First-principles data

With HSE06, we obtain for CaSc$_2$Se$_4$ in P2/m a calculated E$_g$ (direct) of 1.54 eV.

With HSE06, we obtain for Li$_2$Bi$_2$SiTe$_5$ in P1 a calculated E$_g$ (direct) of 0.55 eV.

With HSE06+D3, we obtain for SiICl in P2$_1$/m a calculated E$_g$ (direct) of 2.10 eV, a D$_{calc}$ of 3.34 g cm⁻³ and an energy relative to the most stable decomposition products of 66 meV per atom.

With HSE06, we obtain for selenium diiodide in P4$_2$/mnm a calculated E$_g$ (direct) of 1.67 eV.

With HSE06, we obtain for LiPb3BiO5 in Cm a calculated E$_g$ (direct) of 3.17 eV, a D$_{calc}$ of 7.47 g cm⁻³ and an energy relative to the most stable decomposition products of 120 meV per atom.

Calculations on CsAgTe in P4/nmm with r2SCAN+rVV10 yield a calculated E$_g$ (direct) of 1.34 eV.

With HSE06, we obtain for K$_3$TaSe$_4$ in Pnma a calculated E$_g$ (direct) of 3.05 eV.

Calculations on CsSrI3 in Pm-3m with HSE06 yield a calculated E$_g$ (direct) of 4.86 eV.

With HSE06, we obtain for YCuS$_2$ in P3m1 a calculated E$_g$ (direct) of 3.04 eV.

With HSE06, we obtain for PbSe$_6$Br$_2$ in C2/m a calculated E$_g$ (direct) of 2.26 eV.

Calculations on Ge$_5$Te$_4$I$_2$ in C2 with HSE06 yield a calculated E$_g$ (direct) of 0.99 eV.

Calculations on CsYZr$_2$O$_6$ in Cm with r2SCAN yield a calculated E$_g$ (direct) of 5.06 eV.

Calculations on NaTlTe in P4/nmm with HSE06 yield a calculated E$_g$ (direct) of 1.76 eV.

Calculations on KH$_2$BrCl$_2$ in Imm2 with HSE06 yield a calculated E$_g$ (direct) of 6.29 eV.

With r2SCAN+rVV10, we obtain for lead zinc vanadate hydroxide in P2$_1$2$_1$2$_1$ a calculated E$_g$ (direct) of 3.13 eV.

Calculations on β-LiAsSe$_2$ with HSE06 yield a calculated E$_g$ (direct) of 1.36 eV. When it is measured, the band gap is 1.06 eV (powder).

With HSE06, we obtain for K$_4$BeP$_2$ in R$\bar{3}$m a calculated E$_g$ (direct) of 1.85 eV, a D$_{calc}$ of 1.67 g cm⁻³ and an energy relative to the most stable decomposition products of -64 meV per atom.

With optB86b-vdW, we obtain for BaTe3 in P-421m a calculated E$_g$ (direct) of 0.93 eV.

Calculations on Cs$_2$NiH$_6$ in P$\bar{3}$m1 with HSE06 yield a calculated E$_g$ (direct) of 4.06 eV.

Calculations on Ra$_2$TiO$_4$ in I4/mmm with HSE06 yield a calculated E$_g$ (direct) of 3.40 eV, a D$_{calc}$ of 8.26 g cm⁻³ and an energy relative to the most stable decomposition products of 79 meV per atom.

Calculations on LaMg$_2$I$_7$ in Cmcm with HSE06+D3 yield a calculated E$_g$ (direct) of 2.78 eV, a calculated E$_{gap}$ with SO coupling of 2.29 eV, a D$_{calc}$ of 5.15 g cm⁻³ and an energy relative to the most stable decomposition products of 21 meV per atom.

Calculations on sodium dithiophosphate in P2$_1$/c with r2SCAN yield a calculated E$_g$ (direct) of 4.03 eV.

Calculations on BaNbO$_2$N in Pmc2$_1$ with HSE06 yield a calculated E$_g$ (direct) of 2.78 eV.

With HSE06, we obtain for ZnWO4 in P2/c a calculated E$_g$ (direct) of 4.43 eV.